GW (G₀W₀@PBEsol) predicts that Sr₆SeTe₅ (C2/m) has a calculated smallest direct gap of 3.316 eV.

HSE06+D3(BJ) gives W2Mo3S10 (Cm) a calculated smallest direct gap of 2.057 eV. In experiments on Mo0.6W0.4S2 (alloy, P63/mmc), the optical gap is 1.83 eV (film, 5.2 nm, A exciton peak in optical transmission).

HSE gives the (10-10) surface of MgCN2 (R-3m) (4.7 Å film) a calculated smallest direct gap of 1.008 eV.

HSE gives Ga₃N₂P(100) surface (C2) (10.1-Å-thick slab) a calculated smallest direct gap of 2.153 eV.

HSE12 gives Ca2GaGeAs (P21/m) a calculated smallest direct gap of 1.188 eV.

rVV10 gives UO₂F₂ (R3̄m) a calculated smallest direct gap of 2.247 eV.

BEEF-vdW predicts that the (010) surface of In3Al2P4As (Imm2) (8.1 Å film) has a calculated smallest direct gap of 1.442 eV.

HISS predicts that In₅NP₂As₂ (Cm) has a calculated smallest direct gap of 0.466 eV.

HISS+SOC gives Y2ScGaN4 (C2/m) a calculated smallest direct gap of 2.950 eV.

HSE predicts that a sheet of WMoS₂Te₂ (Pm) (3L) (remark: doubtful) has a calculated smallest direct gap of 0.437 eV.

HSE gives Ba₂HgAsSb(010) surface (P2₁/m) (14.1-Å-thick slab) a calculated smallest direct gap of 1.379 eV.

r²SCAN gives ZnO(110) surface (I4cm) (4.5-Å-thick slab) a calculated smallest direct gap of 1.721 eV. Measurements on bulk ZnO (wurtzite, P63mc) find a band gap of 3.2 eV.

HSE12 gives MgSnF6 (R-3) a calculated smallest direct gap of 8.387 eV.

sX-LDA gives the (100) surface of Cd2ZnS2Te (Imm2) (4.1 Å film) a calculated smallest direct gap of 2.449 eV.

HSE predicts that YAgSnTe₃ (P2₁/m) has a calculated smallest direct gap of 1.616 eV.

vdW-DF2 gives PbSnTe₂(112̄0) surface (R3m) (4.4-Å-thick slab) a calculated smallest direct gap of 0.819 eV.